[CHGNet 0.3.0 (machine-learned potential)] B2 PdCu (Pm-3m), at 5 GPa: V/N = 13.3 Å³/atom [measured: PdCu (Pm-3m) at ambient pressure: volume = 13.34 Å³/atom (diffraction)]
[DFT (PBEsol)] Li (Im-3m), -1.6% biaxial strain in the (001) plane: V/N = 20.2 Å³/atom [measured: unstrained Li (Im-3m): volume = 21.63 Å³/atom (293 K, diffraction)]
[PBE+D4] zinc-blende GaAs (F-43m): V/N = 22.7 Å³/atom [measured: volume = 22.59 Å³/atom (diffraction)]
[DFT (PBE)] AsK4PZn (No. 160): V/N = 35.9 Å³/atom
[DFT (PBEsol)] AuGeLa (No. 186): V/N = 23.0 Å³/atom [measured: volume = 23.45 Å³/atom (diffraction)]
[r2SCAN meta-GGA] Ni3O2Sn2 (No. 166): V/N = 14.5 Å³/atom
[rSCAN] AlSb (F-43m), at 0.5 GPa: V/N = 29.1 Å³/atom [measured: AlSb (F-43m) at ambient pressure: volume = 28.86 Å³/atom (diffraction)]
[PBE+rVV10L] fluorite-type CoSi2 (Fm-3m), +0.75% uniaxial strain along [001]: V/N = 12.8 Å³/atom [measured: unstrained CoSi2 (Fm-3m): volume = 12.87 Å³/atom (diffraction)]
[RPBE] beta-brass (CuZn) (Pm-3m), at 8 GPa: V/N = 12.7 Å³/atom [measured: CuZn (Pm-3m) at ambient pressure: volume = 12.77 Å³/atom (diffraction)]
[DFT (PBEsol)] K2PdBr4 (P4/mmm), +3% uniaxial strain along [001]: V/N = 33.7 Å³/atom [measured: unstrained K2PdBr4 (P4/mmm): volume = 33.79 Å³/atom (diffraction)]
[rSCAN] zinc-blende GaP (F-43m), -1.5% biaxial strain in the (001) plane: V/N = 20.2 Å³/atom [measured: unstrained GaP (F-43m): volume = 20.24 Å³/atom (diffraction)]
[DFT (PBEsol)] CsInSe2 (No. 140): V/N = 32.4 Å³/atom